## MgHf2Pt4Zn [R-3m]
GGA-PBEsol results
volume per atom: 16.4 A^3/atom

## Zr6NiSn2 [P-62m]
r²SCAN results
volume per atom: 21.5 A^3/atom

## Co3PtCu4 [P2/m], +0.8% biaxial strain in the (001) plane
r²SCAN results
volume per atom: 12.0 A^3/atom

## In3Ga2As3Sb2 [I-4m2], -0.8% uniaxial strain along [100]
r²SCAN results
volume per atom: 28.6 A^3/atom

## Fe3CoPdIr [P3m1]
r²SCAN results
volume per atom: 13.0 A^3/atom

## MnSi6 [Cmcm]
PET-OMat-S (machine-learned potential) results
volume per atom: 13.6 A^3/atom

## Cu2SnTe3 [Cmc2_1], +1% biaxial strain in the (001) plane
r²SCAN results
volume per atom: 29.2 A^3/atom

## FeGa2Al6 [P-62m], spins up-up-down
BEEF-vdW results
volume per atom: 15.8 A^3/atom

## Pb3SeO6 [R-3]
r²SCAN+rVV10 results
volume per atom: 14.4 A^3/atom

## TaPt2S4Te2 [C2/m], +1.5% biaxial strain in the (001) plane
r²SCAN results
volume per atom: 24.1 A^3/atom

## SrAu3Ga [P4/nmm]
SevenNet-0 (machine-learned potential) results
volume per atom: 23.0 A^3/atom

## cubic SrSnO3 [Pm-3m], -1.5% biaxial strain in the (111) plane
BLYP+D3(BJ) results
volume per atom: 13.8 A^3/atom
measured: unstrained SrSnO3 (Pnma): volume 13.13 Å³/atom (diffraction)